First-principles data

At the RPBE level, the (111) facet of tetragonal MnGaGe in P4/nmm, No. 129 shows a ΔE_ads of undissociated N₂ at the RPBE level of -0.21 eV. According to HSE, scheelite-type LuVO4 in I41/a has a computed smallest direct gap of 4.33 eV, a density ρ of 7.06 g/cm3 and a decomposition energy (negative if stable) of 44 meV atom⁻¹. As measured, LuVO4 (I41/amd) has a band gap of 3.79 eV (normal-incidence reflectance maximum). As measured, LuVO4 (zircon-type, I41/amd) has a density of 6.266 g/cm³ (single crystal, 296 K, X-ray density, single-crystal X-ray diffraction). At the r2SCAN+rVV10 level, orthorhombic Sc₄AsTe₃ in Cmmm, No. 65 shows a magnetic moment per atom of 0.00 μB per atom. According to r2SCANh, Rb2SiSb2 in Ibam has an atomic volume of 39.3 Å³ per atom. At the HSE level, orthorhombic magnesium metagermanate (MgGeO₃) in Pbca, No. 61 shows an atomic volume of 11.3 Å³ per atom. When MgGeO3 (C2/c) is measured, the volume is 10.88 Å³/atom (293 K, diffraction). According to the study of adsorption in the RPA (on RPBE's orbitals and structures), the (001) facet of monoclinic Ni₆Zn₅Al in C2/m, No. 12 (sites: 2) has a ΔE_RPA(top − best non-top site) for CO of -0.06 eV. According to r²SCAN, Rh2SnGe in P21 has a formation energy from the elements of -0.45 eV/atom. According to RPBE, the (31-2) surface of Nb3Mo7 in C2/m (remark: on (31−2), next to Mo and Nb, at a higher saddle than the lowest, with the bond at 1.19 Å) has a RPBE transition-state energy for N₂ dissociation of -0.268 eV. At the r²SCAN level, rhombohedral Zr₂MnFe₃ in R3̄m, No. 166 shows a modulus of elasticity in shear of 82 GPa and an elastic modulus of 205 GPa. At the r²SCAN level, tetragonal Ru₃P₂ in P4̄m2, No. 115 (remark: the magnetic order is undecided) shows a magnetic moment per atom of 0.50 μB per atom. According to r2SCAN+rVV10, tetragonal Cs₂GaF₅ in P4/mmm, No. 123 has a hole polaron level above the VBM of 4.10 eV and a STH binding energy of 1.591 eV. At the r2SCAN+rVV10 level, the (202̄1) facet of TiP-type zirconium monoarsenide shows a surface formation energy of 1.52 J/m2. At the the study of a defect (r2SCAN+rVV10, against HSE06's band edges) level, Ti on Cu's site in Cu2Ga2Te3S in C2 shows a ΔEf of the defect at midgap under optimal growth conditions for its formation of 2.45 eV. At the r²SCAN level, ScTi4N in C2/c shows a formation energy from the elements of -0.66 eV/atom. According to HSE, monoclinic gallium sesquioxide has a magnetic moment per atom of 0.00 μB per atom. According to r2SCAN+rVV10, hexagonal Gd₅Bi₃ in P6₃/mcm, No. 193 has a highest magnetic moment on any atom of 7.54 μ_B, a magnetization of 0.00 T, an unsigned degree of spin polarisation at EF of 0.00 % and an energy gain of the FM state over the most stable alternative spin configuration of -17 meV per magnetic atom. According to a hydrogen-like model (on r2SCAN's band mass), an interstitial Ag atom in cubic magnesium methanide (Mg₂C) in Fm3̄m, No. 225 (remark: a hydrogen-like estimate) has a depth of the defect donor level below the conduction band edge (DD-RSH-CAM functional) of 0.02 eV and a depth of the deepest CTL from the closest band edge (DD-RSH-CAM functional) of 0.02 eV. At the the study of a defect (r2SCAN, against HSE06's band edges) level, interstitial Cu in Ba2Y2O5 in C2/m shows a ΔEf of the defect at midgap under optimal growth conditions for its formation of 1.57 eV and a midgap interstitial formation energy E_form relative to the elemental phase of 1.57 eV. According to EOM-CCSD, tetragonal Rb₂MgCl₄ in I4/mmm, No. 139 has an EOM-CCSD average energy of the F-centre absorption band of 2.84 eV, a F-centre transition energy (lowest band component, EOM-CCSD) of 2.57 eV and a splitting of the F-center band components at the EOM-CCSD level of 0.41 eV. At the r2SCAN+U level, the (010) facet of triclinic AgFeV₂O₇ in P1̄, No. 2 shows an ionization potential of 6.57 eV. At the GGA-PBEsol level, the (110) surface of Ba2Pd9Sb3 in C2/c shows an E_vac − EF of 3.40 eV. At the r2SCAN+rVV10 level, Na2AgP in Cmcm shows a modulus of elasticity in shear of 21 GPa and an elastic modulus of 52 GPa. According to LDA, HfTa3C2 in P-3m1 has a weighted surface energy γ̄ (Wulff shape) of 2.82 J/m2, a dominant facet family's share of the equilibrium crystal shape (ECS) area of 66 %, a flatness of the crystal's equilibrium form of 1.089, an elongation of the Wulff shape of 1, an equilibrium morphology sphericity of 0.89 and a nanoparticle formation energy (size 5 nm) of -0.312 eV/atom. At the r²SCAN level, the (411) facet of tetragonal Mg₈Tl in I4/mmm, No. 139 shows a surface formation energy of 0.66 J/m2.